First-principles data

We ran HSE06 on Cd substituting for Al in Ni3CuAl4 [Im-3m] (1 in 16) and found that its density of states within about 0.4 eV of the Fermi level is 0.270 states/eV per atom.

We ran HSE06 on NbRu6Al5 [Immm, no. 71] (remark: doubtful: it includes the strain energy of another functional's geometry) and found that its formation energy is -0.87 eV per atom.

We ran HSE06 on the Ag_{Hg} defect in HgGeF6 [R-3, no. 148] (1 in 4) (remark: doubtful) and found that its theoretical widest gap near the Fermi level is 2.272 eV.

When Ba3Mg2In7 [R-3m, no. 166] is calculated with PET-OMat-S (machine-learned potential), the elastic constant C44 is 20.18 GPa, the Poisson's ratio (Hill average) is 0.199, the longitudinal speed of sound in a polycrystal is 3.366 km/s, the transverse speed of sound in a polycrystal is 2.064 km/s and the elastic Debye temperature is 217.2 K.

We ran HSE06 on S substituting for As in In4AsSb3 [P-1] (1 in 4) and found that its substitution energy is -0.97 eV.

When HfPdSb(010) [Pnma, no. 62] (4.4 Å film) is calculated with r2SCAN, the density of states within about 0.2 eV of the Fermi level is 0.739 states/eV per atom.

We ran r2SCAN on a (311) thin film of IrSn2 (about 8 Å thick) and found that its density of states within about 0.2 eV of the Fermi level is 0.707 states/eV per atom.

We ran r2SCAN on ThCr2Si2-type RbCo2Se2 and found that its density of states within about 0.2 eV of the Fermi level is 0.531 states/eV per atom, its spin polarisation near the Fermi level is -65.82 % and its largest spin moment on one atom is 2.231 μB. Experimentally, it has an ordered moment of 0.59 μB (single crystal, for Co, SQUID-VSM magnetisation).

We ran r²SCAN+rVV10 on a neutral Ni-on-Mn antisite in Ac2MnNiO6 [C2/m] (40-atom cell) and found that its net spin moment of the cell is 17 μB and its largest spin moment on one atom is 2.786 μB.

When MgRh4Se8(001) [F-43m, no. 216] (10.4 Å film) is calculated with PET-MAD-S 1.6 (machine-learned potential), the surface energy is 0.39 J/m².

When the Te_{Al} defect in Rh2O3(II)-type aluminum(III) oxide (6.25% Te) is calculated with GW (G0W0@r²SCAN), the theoretical gap between filled and empty levels is 2.701 eV.

When Cd2Hg2SSe3(11-20) [P3m1, no. 156] (4.3 Å film) is calculated with HISS, the ionization energy is 6.56 eV.

When Re substituting for Ti in ramsdellite TiO2 [Pnma] (1 in 8) is calculated with r2SCAN, the net spin moment of the cell is 3 μB and the largest spin moment on one atom is 1.546 μB.

When Zr2Sn(100) [P4/nmm, no. 129] (4.1 Å film) is calculated with MACE-MPA-0 (machine-learned potential), the surface energy is 1.41 J/m².

We ran GAM on Pd7Cu4Ga(10-10) [P-3m1, no. 164] (3.7 Å film) and found that its work function is 4.55 eV.

We ran HSE06 on ZrV2WC2 [Pmma] and found that its theoretical band gap is 0.00 eV.

When CoNiCuAl3(110) [P4mm, no. 99] (8.1 Å film) is calculated with PBEsol+DMFT, the largest lasting moment of a d shell in the paramagnet is 0.366 μB, the largest instantaneous moment of a d shell is 1.372 μB and the mass enhancement of the quasiparticles is 1.366.

When a neutral Zn vacancy in Hf5Zn [P4/mmm] (24-atom cell, Zn-rich) is calculated with r²SCAN+D3(BJ)-ATM (remark: doubtful: it includes the strain energy of another functional's geometry), the formation energy is 1.85 eV.

We ran LDA on the neutral V_{Cl} defect in AlCl3 (aluminium trichloride) [R-3, no. 148] (32-atom cell, Al-rich) (remark: doubtful: it includes the strain energy of another functional's geometry) and found that its formation energy is 2.02 eV.

We ran SevenNet-l3i5 (machine-learned potential) on Y2Cu8AlGa3 [P-4m2, no. 115] and found that its bulk modulus is 109 GPa.

When the neutral V_{Mn} defect (site 2 of 2) in MgMn2P2O8F2 [P-1, no. 2] (30-atom cell) is calculated with r²SCAN+rVV10, the net spin moment of the cell is 3 μB and the largest spin moment on one atom is 3.380 μB.

We ran r²SCAN+D3(BJ) on Hf4CuZn3(110) [P4/mmm, no. 123] (6.8 Å film) and found that its work function is 4.30 eV.

We ran PBEsol on the Zr_{Sc} defect in KNa2ScBr6 [R3, no. 146] (1 in 4) and found that its net spin moment of the cell is 1 μB and its largest spin moment on one atom is 0.620 μB.

When the neutral B_{i} defect in Pd7B3 [P63mc, no. 186] (40-atom cell) is calculated with r2SCAN, the largest shift of a host atom is 0.085 Å.

We ran PBEsol on NaLiMgCoF6 [R3] and found that its magnetic moment is 0.30 μB per atom.

When a neutral S vacancy (site 1 of 2) in Cd2SSe [P-1] (36-atom cell, from the pure elements) is calculated with r²SCAN+D4+SOC (remark: doubtful: it includes the strain energy of another functional's geometry), the formation energy is 2.78 eV.

We ran SevenNet-0 (machine-learned potential) on inverse perovskite Ba3PbO and found that its longitudinal speed of sound in a polycrystal is 3.259 km/s, its transverse speed of sound in a polycrystal is 1.605 km/s and its elastic Debye temperature is 165.2 K.

When the (110) surface of Sr2SnO4 [Cmce] (13.0 Å film) is calculated with rigid-ion Morse (force field), the surface energy is 1.43 J/m².

When RuIr3(11-20) [R-3m, no. 166] (6.7 Å film) is calculated with LDA (remark: doubtful: it includes the strain energy of another functional's geometry), the surface energy is 3.97 J/m².

We ran r2SCAN on ScMnRuSi2 [I-4m2] and found that its density of states within about 0.2 eV of the Fermi level is 0.316 states/eV per atom, its spin polarisation near the Fermi level is 32.50 % and its largest spin moment on one atom is 3.047 μB.

When the (110) surface of wolframite-type ScTaO4 [P2/c] (3.7 Å film) is calculated with PBEsol, the surface energy is 1.11 J/m².

When Ba3Ga4Si2(110) [C2/m, no. 12] (16.2 Å film) is calculated with HSE06, the density of states within about 0.2 eV of the Fermi level is 0.362 states/eV per atom.